DFT results

ordered Sc0.5In0.5N, (11-20)-oriented slab, about 7 Å thick, with Y for the outermost Sc by GGA-PBEsol -> theoretical smallest valence-to-conduction band gap at the same k-point 1.196 eV
(0 1 0) α-vanadia surface (Pmmn), 11.5 Å film by HSE -> theoretical smallest valence-to-conduction band gap at the same k-point 3.058 eV [observed: bulk V2O5 (Pmmn): smallest direct gap 2.3 eV (powder, diffuse reflectance)]